gallium(II) sulfide in I4/mcm, P = 2 GPa
functional: r2SCAN
volume: 20.1 Å³/atom
experiment: GaS (P63/mmc) at ambient pressure: volume 21.57 Å³/atom (diffraction)

BC2P in P222_1, -1.2% strain applied along the [100] axis
functional: PBE+D3(BJ)
remark: doubtful: it includes the strain energy of another functional's geometry
energy relative to the unstrained cell: 0.119 meV/atom

ordered Hg0.25Zn0.75S in P-4m2, (001) plane strained biaxially by +2.4%, remaining dimensions unchanged
functional: PBEsol
energy relative to the unstrained cell: 10.98 meV/atom
mean in-plane stress, positive in tension: 3.382 GPa

Hf2N2O in C2/c
functional: PBEsol
hole mass (harmonic mean over directions): 0.676 m_e